Computed values

We ran r2SCAN on Ta₃Ca₂Na₂O₁₀ (I4/mmm) and found that its shear elastic modulus is 58 GPa and its elastic modulus is 153 GPa.
When Ir3Sn7 (Im-3m) is calculated with PBEsol, the shear elastic modulus is 72 GPa and the elastic modulus is 181 GPa.
We ran r2SCAN on SrCuP (P63/mmc) and found that its shear elastic modulus is 52 GPa and its elastic modulus is 125 GPa.
When AgZnInTe3 (C222) is calculated with r2SCAN, the shear elastic modulus is 17 GPa and the elastic modulus is 45 GPa.
When NiTh₆C₄ (Cmcm) is calculated with r2SCAN, the shear elastic modulus is 50 GPa and the elastic modulus is 129 GPa.
When CuGeAsTe (R3m) is calculated with r²SCAN+rVV10, the shear elastic modulus is 21 GPa and the elastic modulus is 58 GPa.
We ran r2SCAN on CrYTeO₆ (P3̄1c) and found that its shear elastic modulus is 80 GPa and its elastic modulus is 205 GPa.
When Cu₄SrSi₂ (Cmmm) is calculated with r2SCAN, the shear elastic modulus is 55 GPa and the elastic modulus is 137 GPa.
When V4O9 (Pnma) is calculated with r²SCAN+U, the shear elastic modulus is 47 GPa and the elastic modulus is 123 GPa.
We ran r²SCAN+rVV10 on GeS (Cmcm) and found that its shear elastic modulus is 20 GPa and its elastic modulus is 49 GPa.
When Fe₉LaSi₄ (I4/mcm) is calculated with r2SCAN, the shear elastic modulus is 64 GPa and the elastic modulus is 162 GPa.
We ran r²SCAN+rVV10 on La4P3S (Cmmm) and found that its shear elastic modulus is 48 GPa and its elastic modulus is 121 GPa.
We ran r²SCAN+rVV10 on Zn₂La₂O₅ (Pnma) and found that its shear elastic modulus is 44 GPa and its elastic modulus is 118 GPa.
We ran r2SCAN on Fe₂MoB₄ (Immm) and found that its shear elastic modulus is 193 GPa and its elastic modulus is 465 GPa. In experiments on Fe2MoB4 (Immm), the Young's modulus is 404 GPa (nanoindentation).
When 2H-tungsten disulphide is calculated with r²SCAN+rVV10, the shear elastic modulus is 43 GPa and the elastic modulus is 105 GPa. When WS2 (P63/mmc) is measured, the Young's modulus is 302.4 GPa (monolayer).
When potassium fluoroberyllate (Pnma) is calculated with r²SCAN+rVV10, the shear elastic modulus is 21 GPa and the elastic modulus is 54 GPa.